Computed values

| Compound | Symmetry | System | Functional | Remark | Result | lab value |
|---|---|---|---|---|---|---|
| Sc3PbC | Pm-3m | - | r²SCAN+rVV10 | - | average volume per atom 18.6 Å3/atom | - |
| Mg2CdZn2Se5 | Imm2 | (110) surface | r2SCAN | - | γ$_{surf}$ 0.63 J/m² | - |
| ZnAlPSe | R3m | - | HSE06 | - | BTE-calculated a-axis lattice thermal conductivity κ$_{L}$ at T = 300 K at the HSE06 level 26.61 W/m·K; HSE06-BTE κ$_{l}$ ∥ b at 300 K 26.61 W/m·K; component of the lattice thermal conductivity tensor along c at 300 K (DFT-HSE06, BTE) 20.19 W/m·K; phonon mean free path at 50% cumulative lattice thermal conductivity at 300 K (BTE, HSE06) 143.7 nm; Tr(κ$_{L}$)/3 of the isotope-pure crystal at 300 K from the phonon Boltzmann equation with HSE06 25.81 W/m·K; relative contribution of four-phonon processes to the scattering of heat-carrying modes at 300 K, from the Boltzmann transport equation with HSE06 12.0 % | - |
| Sc9In3O2 | P-3m1 | - | r2SCAN | - | shear elastic modulus 56 GPa; modulus of elasticity 138 GPa | - |
| Ag$_{2}$GeHgSe$_{2}$Te$_{2}$ | C2, monoclinic | - | Meep, on r²SCAN+rVV10 with the gap of HSE06 | - | extinction ratio of the wire-grid polariser at a wavelength of 248 nm 33.1 dB; wire-grid polarizer transmittance at 248 nm 44 % | - |
| LiV(HAsO4)(AsO4) | Pc | element: O | harmonic phonons (r²SCAN+U, with PBEsol+U's Born charges) | - | RMS displacement of O along one axis at 0 K (r2SCAN+U) 0.0611 Å; RMS displacement of O along one axis at 298 K (r2SCAN+U) 0.104 Å | - |
| Ba$_{11}$Bi$_{14}$Mg$_{8}$(100) slab | C2/m, monoclinic | - | r2SCAN | perhaps lowered by a distortion | γ$_{surf}$ 0.48 J/m² | - |
| Ba$_{2}$CaO$_{6}$Te | Fm-3m, cubic | - | r²SCANh | - | calculated band-gap energy 5.22 eV | - |
| ScHf3 | Pm-3m | - | r2SCAN | - | shear elastic modulus 41 GPa; modulus of elasticity 106 GPa | - |
| Pd$_{2}$Se$_{3}$ | Pmmn, orthorhombic | - | r²SCAN+rVV10 | - | average volume per atom 23.7 Å3/atom | - |
| CaPb2UO6 | P21/c | (10-1) surface | r2SCAN | - | γ$_{surf}$ 0.60 J/m² | - |
| Bi$_{3}$CuZr$_{5}$ | P6$_{3}$/mcm, hexagonal | - | r²SCAN+rVV10 | - | formation enthalpy -0.51 eV per atom | - |
| As$_{3}$BaGaGe$_{2}$ | Pnma, orthorhombic | - | r²SCAN+rVV10 | - | average volume per atom 24.3 Å3/atom | - |
| LiO$_{10}$V$_{4}$ | P1, triclinic | - | r²SCAN+U | - | average volume per atom 14.0 Å3/atom | - |
| AlMgO$_{4}$Sc | R3m, rhombohedral | - | HSE06, of the electrons alone, at long wavelengths | - | birefringence δ 0.087; refraction index 1.803 | AlMgO4Sc (YbFe2O4 type, R-3m): refractive index 1.8237 (single crystal, at 900 nm, in the basal plane, variable angle spectroscopic ellipsometry) |
| CrFeO$_{6}$Y$_{2}$ | P2$_{1}$/c, monoclinic | - | r2SCAN | without scattering by spins | lattice thermal conductivity along the a axis at 300 K from the Boltzmann transport equation with r2SCAN 5.83 W/m·K; κ$_{L}$ along b at 300 K (r2SCAN, phonon BTE) 5.93 W/m·K; c-axis lattice thermal conductivity at 300 K from the Boltzmann transport equation with r2SCAN 6.43 W/m·K; r2SCAN-BTE orientationally averaged lattice thermal conductivity at 300 K in the isotopically pure limit 6.03 W/m·K; phonon thermal conductivity κ$_{ph}$ in the direction where it is highest, from the Boltzmann equation with r2SCAN at 300 K 6.45 W/m·K | - |
| 2H-I$_{2}$Pb | - | - | HSE06 | - | calculated band-gap energy 2.93 eV | band gap 2.4 eV |
| Sc$_{2}$SeSi | I4$_{1}$/amd, tetragonal | temperature: 300 | Boltzmann equation in r²SCAN | without scattering by electrons; metallic, and in good metals electrons carry most of the heat; the lattice part leaves out scattering by electrons, so may be too high | average κ$_{L}$ at 300 K (BTE, r2SCAN) 21.26 W/m·K; worst-direction phonon thermal conductivity k$_{ph}$ at 300 K (Boltzmann transport, r2SCAN) 16.22 W/m·K; lattice thermal conductivity anisotropy ratio κ$_{max}$/κ$_{min}$ at 300 K (BTE, r2SCAN) 1.47 | - |
| defect chalcopyrite In$_{2}$Se$_{4}$Zn | - | - | an independent-particle absorption spectrum (r²SCAN, shifted to r²SCAN+rVV10's gap) | - | calculated optical absorption edge minus bandgap 0.06 eV | - |
| AuF$_{5}$Zn$_{2}$ | C2/c, monoclinic | - | r²SCAN0 | - | total magnetic moment per atom 0.00 μ_B/atom | - |
| GeO$_{4}$Ti | Cmmm, orthorhombic | gap: own, wavelength: 589, thickness: 500 | r²SCAN with independent particles and r²SCANh's gap, where absorption reaches 1 per μm | 0.71 eV above the gap | photon energy at α = 1 × 10⁴ cm⁻¹ 3.35 eV | - |
| Ag$_{4}$Ga$_{2}$La(130) slab | Cmmm, orthorhombic | - | r2SCAN | - | E$_{vac}$ − E$_{F}$ 3.88 eV | - |
| Cs$_{2}$SnTe$_{5}$ | I4/mcm, tetragonal | - | r²SCAN+rVV10 | - | phonon thermal conductivity κ$_{ph}$ in the direction where it is highest, from the Boltzmann equation with r2SCAN at 300 K 0.86 W/m·K | - |
| Pt$_{2}$Te | P6$_{3}$/mmc, hexagonal | - | r²SCAN+rVV10 | - | formation enthalpy -0.18 eV per atom | - |